When ZnCdSi2P4 (I-4) is calculated with r²SCAN, the largest principal value of the r2SCAN BTE lattice thermal conductivity tensor at 300 K is 15.75 W m-1 K-1. When Pt3Ti2 (Cmcm) is calculated with r²SCAN, the total magnetic moment per atom is 0.00 μB per atom. When Bi2Ge3O9 (P63/m) is calculated with r²SCAN's bands fitted to HSE06's (with spin-orbit coupling), the E_g used (HSE06+SOC) is 4.37 eV. We ran r²SCAN+rVV10 on Ga4Zr5 (P63/mcm) and found that its calculated energy gap is 0.00 eV. We ran HSE06 on Sn3In4O12 (P-1) and found that its calculated direct gap E_g^dir is 2.86 eV, its calculated E_g (with SOC) is 2.83 eV, its ρ is 7.27 g/cc and its E_compound − E_competing phases is 46 meV per atom. Measurements on Sn3In4O12 (R-3) find an optical gap of 3.5 eV (rough estimate from transmission spectrum, degenerate n-type sputtered film, optical transmission). Measurements on Sn3In4O12 (alloy, R-3) find an optical gap of 3.8 eV (film, UV absorption edge). Measurements on Sn3In4O12 (rhombohedral, R-3) find a density of 7.303 g/cm³ (calculated X-ray density, X-ray diffraction). When Ir2Sc7S2 (Imm2) is calculated with r²SCAN, the cell volume per atom is 19.4 Å³ per atom. When MnCu2Te3 (Imm2) is calculated with r²SCAN, for the best-conducting or the mean polarisation, the ħω_p of the lowest plasmon (most conductive polarisation or polarisation average) is 1.92 eV. We ran r²SCAN on Tc2NbTi (Fm-3m) and found that its G is 100 GPa and its E is 262 GPa. When MnCs3Br5 (I4/mcm) is calculated with r²SCAN, the cell volume per atom is 40.3 Å³ per atom. In experiments on it, the volume is 39.83 Å³/atom (diffraction). When a (11-2)-oriented surface of InMg2AgSe4 (Cm) is calculated with r²SCAN+rVV10, the E_surf is 0.57 J m⁻². When SiTeS (P21/c) is calculated with r²SCAN+rVV10, the formation enthalpy is -0.39 eV atom⁻¹. When Li2PdIn (F-43m) is calculated with PBEsol, the G is 23 GPa and the E is 61 GPa. When beta-bismuth orthoniobate is calculated with r²SCAN, the cell volume per atom is 13.8 Å³ per atom. Experimentally, BiNbO4 (P-1) has a volume of 13.55 Å³/atom (diffraction). We ran r²SCAN on a (100)-oriented surface of cobalt arsenic sulfide (P213) (no spin) and found that its ionization potential is 5.26 eV. We ran r²SCAN on GaMgON (Pca21) and found that its largest principal value of the r2SCAN BTE lattice thermal conductivity tensor at 300 K is 65.29 W m-1 K-1. When AlGa7P8 (F-43m) is calculated with r²SCAN, the total magnetic moment per atom is 0.00 μB per atom. We ran strained cells' stresses (r²SCAN+rVV10) on GeTe2 (I-42d) and found that its input longitudinal modulus for the AMSET calculation is 29 GPa. When Sr3Nb2O8 (R-3m) is calculated with r²SCAN with the gap of HSE06, with independent particles, the maximum principal long-wavelength index of refraction is 1.91 and the oscillator energy in the single-oscillator model of refractive index dispersion is 9.9 eV. When calcite-type vanadium(III) borate (R-3c) (start: r²SCAN+U) is calculated with spin-polarised G0W0 from r²SCAN+U (with PBEsol+U's spin-orbit coupling added), the r²SCAN+U-based G₀W₀ fundamental gap including spin–orbit interaction is 2.38 eV, the spin splitting of the conduction band edge (G0W0 on r2SCAN+U with SOC) is 1.20 eV and the lowest unoccupied d level relative to the conduction band minimum from G₀W₀ on top of r²SCAN+U including spin-orbit coupling is 0.00 eV. When Li2SiO3 (Cmc21) is calculated with HSE06, the total magnetic moment per atom is 0.00 μB per atom. When NbHf2C3 (P-3m1) is calculated with r²SCAN, the cell volume per atom is 12.0 Å³ per atom. When barium orthoarsenate (R-3m) is calculated with HSE06, the formation enthalpy is -2.38 eV atom⁻¹. When it is measured, the formation enthalpy is -3421.7 kJ/mol (298.15 K). When AlGeSe (R-3m) is calculated with HSE06, the total magnetic moment per atom is 0.00 μB per atom. We ran r²SCAN on a (20-1)-oriented surface of Ti3GeO8 (P2/m) and found that its E_surf is 0.83 J m⁻².